formula, space group, case, theory, remark, computed bandgap [eV], expt.
orthorhombic molybdenum monocarbide, Cmcm, at 12 GPa, HSE12, -, 0.00, "MoC (phase not stated) at ambient pressure: band gap = 0 eV (a metal, no gap)"
tetragonal RbK2H2F, I4/mmm, "+1.5% biaxial strain in the (001) plane, other dimensions held", DFT (PBEsol), -, 3.60, -
monoclinic In5P3As2, C2, -, r2SCAN+rVV10, -, 0.61, "In5P3As2 (alloy, F-43m): band gap = 0.93 eV (film, 4 K, photoluminescence)"
orthorhombic Mg7ZnO8, Pmmm, -, DD-r2SCANH, -, 7.47, -
orthorhombic Cs2CdS2, Ibam, -, rev-vdW-DF2, -, 2.14, -
monoclinic La2GaSbTe6, Cm, -, HSE06+D3(BJ), doubtful: this method may have relaxed the cell to another structure than the given one, 0.65, -
monoclinic AuAlSSe, Pm, -, HSE06+D3(BJ), -, 0.55, -
orthorhombic FrCsRhF5, Pmmm, -, HSEsol, -, 2.53, -
zinc-blende ZnS, -, -2% uniaxial strain along [001], HSE06 hybrid DFT, -, 3.19, "unstrained ZnS (sphalerite, F-43m): band gap = 3.6 eV (at Γ)"
SnGe7C2, I-4m2, -, r2SCAN+D3(BJ), -, 0.00, -
monoclinic MgSbO2F, P2_1/m, -, DD-r2SCANH+SOC, -, 5.55, -
tetragonal Y2ScInN4, P4/mmm, -0.5% biaxial strain in the (001) plane, HSE06 hybrid DFT, -, 0.80, -
monoclinic Mg2Cd2STe3, Cm, at 0.5 GPa, DFT (PBEsol), -, 1.22, -
MgCd2Te3, Cmc21, -0.75% uniaxial strain along [001], HSE06 hybrid DFT, -, 2.17, -
tetragonal ZnInAlTe4, I-4, -, WC, -, 1.03, -
cubic Sr2Sn, Fm-3m, at 8 GPa, HSE06 hybrid DFT, -, 0.61, -
trigonal Ga2AlN2As, P3m1, at 4 GPa, HSE06 hybrid DFT, -, 0.00, -
monoclinic IrAgCu3, Cm, +2.4% biaxial strain in the (001) plane, HSE06 hybrid DFT, -, 0.00, -
TeBiI, P3m1, -, TASK, -, 2.03, band gap = 0.38 eV (trigonal layered ambient-pressure phase)
V2PdCuS4, P-3m1, -, DFT (PBEsol), -, 0.00, -
MgTiRhAl, F-43m, -, HSE06 hybrid DFT, -, 1.15, -
ilmenite-type magnesium metatitanate, -, "-3.6% uniaxial strain along [1-100], other dimensions held", N12, -, 3.37, "unstrained MgTiO3 (geikielite, R-3): band gap = 3.7 eV"
tetragonal InLa2, I4/mmm, -, vdW-DF3-opt2, -, 0.00, -
tetragonal Zn2SnGeN4, I-4, -1% uniaxial strain along [001], HSE06 hybrid DFT, -, 2.03, -
orthorhombic MgZnTe2, Pmc2_1, "+2.4% biaxial strain in the (100) plane, other dimensions held", r2SCANh, -, 2.46, -
monoclinic lithium platinate, C2/m, "+2.25% uniaxial strain along [100], other dimensions held", HSE06 hybrid DFT, -, 3.65, unstrained Li2PtO3 (C2/m): band gap = 2.3 eV (UV-visible reflectance)
tetragonal SrSiAs2, I-42d, -, HSE06 hybrid DFT, -, 1.45, -
Au2CrO2, P-3m1, -, r2SCAN+rVV10, -, 0.00, -
MoIr, P4/mmm, -, HSEsol, -, 0.00, "MoIr (Pmma): band gap = 0 eV (a metal, no gap)"
monoclinic Al4BNPAs3, Cm, -, r2SCAN meta-GGA, -, 0.20, -
tetragonal CaPtBN, P4/nmm, -, r2SCAN meta-GGA, -, 0.00, -
trigonal TaPd2P2, P-3m1, -, HISS, -, 0.00, -